Simulation summary

With DFT-PBEsol, we obtain for trigonal BaBiAsO$_{6}$ [No. 149] a volume per atom of 15.4 Å³ per atom.

With MACE-MPA-0 (machine-learned potential), we obtain for monoclinic NaAuS$_{2}$ [No. 12] a volume per atom of 24.5 Å³ per atom.

Calculations on tetragonal Cd$_{2}$Pb$_{2}$SnSe$_{5}$ [No. 139] (at 4 gigapascals) with PET-OMAD-S (machine-learned potential) yield a volume per atom of 24.0 Å³ per atom.

Calculations on TiW2Al5 [P4/mmm] (-0.5% uniaxial strain along [110]) with DFT-r2SCAN yield a volume per atom of 15.1 Å³ per atom.

With DFT-HSE06, we obtain for hexagonal CsCuSe [No. 194] a volume per atom of 28.9 Å³ per atom.

Calculations on tetragonal VMo$_{8}$ [No. 139] with DFT-HSE06 yield a volume per atom of 15.1 Å³ per atom.

Calculations on Rb2SCl4Br2 [I4/mmm] with DFT-r2SCAN yield a volume per atom of 28.9 Å³ per atom.

With PET-OMat-S (machine-learned potential), we obtain for monoclinic Ba$_{4}$PtLi [No. 12] a volume per atom of 51.2 Å³ per atom.

With MACE-MPA-0 (machine-learned potential), we obtain for monoclinic Ta$_{8}$NbV$_{5}$ [No. 6] (under uniaxial strain of -3% in the [100] direction) a volume per atom of 16.4 Å³ per atom.

Calculations on cubic Rb$_{2}$AgRuF$_{6}$ [No. 225] with MACE-MPA-0 (machine-learned potential) yield a volume per atom of 17.5 Å³ per atom.

Calculations on tetragonal UIr$_{2}$Si$_{2}$ [No. 139] with MACE-MPA-0 (machine-learned potential) yield a volume per atom of 16.5 Å³ per atom. Measurements on UIr2Si2 (P4/nmm) find a volume of 16.25 Å³/atom (diffraction).

With DFT-r2SCAN, we obtain for tetragonal Pb$_{3}$BeS$_{4}$ [No. 123] a volume per atom of 24.8 Å³ per atom.